{"compound": "Mg3PCl3", "space_group": "Pm-3m", "method": "r2SCAN+rVV10", "volume [Å³/atom]": 20}
{"compound": "orthorhombic cesium nitrate", "space_group": "Pmmn", "method": "DFT (r2SCAN)", "volume [Å³/atom]": 18, "measured": "CsNO3 (P31): volume 18.00 Å³/atom (diffraction)"}
{"compound": "cubic CN3V4", "space_group": "Pm-3m", "method": "DFT (r2SCAN)", "volume [Å³/atom]": 9}
{"compound": "orthorhombic Fe2Mo2O9", "space_group": "Immm", "method": "r2SCAN+U", "volume [Å³/atom]": 23}
{"compound": "AuSbF8", "space_group": "P-1", "method": "r2SCAN+rVV10", "volume [Å³/atom]": 14}
{"compound": "monoclinic CrF6KPd", "space_group": "C2", "method": "r2SCAN+U", "volume [Å³/atom]": 16}
{"compound": "LiH3F4", "space_group": "R32", "method": "DFT-PBE", "volume [Å³/atom]": 9}
{"compound": "triclinic NiS3", "space_group": "P1", "method": "DFT-PBE", "volume [Å³/atom]": 24}
{"compound": "PbFe2F6", "space_group": "C2/c", "method": "PBE+U", "volume [Å³/atom]": 16}
{"compound": "monoclinic germanium phosphide", "space_group": "C2/m", "method": "DFT (r2SCAN)", "volume [Å³/atom]": 23, "measured": "volume 20.75 Å³/atom (90 K, diffraction)"}
{"compound": "BaAlGeH", "space_group": "P3m1", "method": "DFT-PBE", "volume [Å³/atom]": 22, "measured": "volume 21.32 Å³/atom (300 K, diffraction)"}
{"compound": "rhombohedral AsHSi", "space_group": "R3c", "method": "r2SCAN+rVV10", "volume [Å³/atom]": 18}
{"compound": "tetragonal KPt2Si2", "space_group": "I4/mmm", "system": "ISPIN = 1", "method": "DFT (r2SCAN)", "volume [Å³/atom]": 19}
{"compound": "MgMn2Ni3Ge3", "space_group": "Pnma", "method": "DFT (r2SCAN)", "volume [Å³/atom]": 14}
{"compound": "HfMn3RuRh3", "space_group": "R-3m", "method": "DFT (r2SCAN)", "volume [Å³/atom]": 15}
{"compound": "CuPdO2", "space_group": "Pmna", "method": "DFT-PBE", "volume [Å³/atom]": 12}
{"compound": "rhombohedral I2La2Te", "space_group": "R-3m", "method": "vdW-DF3-opt2", "volume [Å³/atom]": 38}
{"compound": "cubic LiMgNaSi", "space_group": "F-43m", "method": "DFT (r2SCAN)", "volume [Å³/atom]": 18}
{"compound": "hexagonal Li5NiSb2", "space_group": "P-6m2", "method": "DFT (r2SCAN)", "volume [Å³/atom]": 18}
{"compound": "Ti4O5", "space_group": "I4/m", "method": "r2SCAN+U", "volume [Å³/atom]": 11}
{"compound": "trigonal LaO6OsTc", "space_group": "P312", "method": "DFT (r2SCAN)", "volume [Å³/atom]": 14}
{"compound": "orthorhombic CuGe3Li2Y3", "space_group": "Amm2", "method": "DFT (r2SCAN)", "volume [Å³/atom]": 20}
{"compound": "tetragonal Ba2BrCrRbTe4", "space_group": "I4/mcm", "method": "DFT-PBE", "volume [Å³/atom]": 38}
{"compound": "CaC2", "space_group": "P3121", "method": "DFT (r2SCAN)", "volume [Å³/atom]": 16, "measured": "CaC2 (P-1): volume 16.32 Å³/atom (diffraction)"}
{"compound": "monoclinic Ag2FeO3", "space_group": "C2", "method": "DFT (r2SCAN)", "volume [Å³/atom]": 13}
{"compound": "monoclinic As2Ba2Ge", "space_group": "P21/c", "method": "r2SCAN+rVV10", "volume [Å³/atom]": 31}
{"compound": "rhombohedral molybdenum tribromide", "space_group": "R-3c", "method": "r2SCAN+rVV10", "volume [Å³/atom]": 26, "measured": "MoBr3 (Pmmn): volume 28.70 Å³/atom (298 K, diffraction)"}
{"compound": "monoclinic Se4Ta", "space_group": "C2/m", "method": "r2SCAN+rVV10", "volume [Å³/atom]": 25}
{"compound": "Ni2In-type MnCoSi", "space_group": "P63/mmc", "method": "DFT-PBE", "volume [Å³/atom]": 11, "measured": "MnCoSi (Pnma): volume 12.27 Å³/atom (diffraction)"}
{"compound": "monoclinic Cl2H4P2", "space_group": "Cm", "method": "r2SCAN+D4", "volume [Å³/atom]": 17}
{"compound": "tetragonal CdLi4Mg4Sm", "space_group": "P4/m", "method": "DFT (r2SCAN)", "volume [Å³/atom]": 22}
{"compound": "tetragonal AlCSc", "space_group": "P4/nmm", "method": "DFT (r2SCAN)", "volume [Å³/atom]": 14}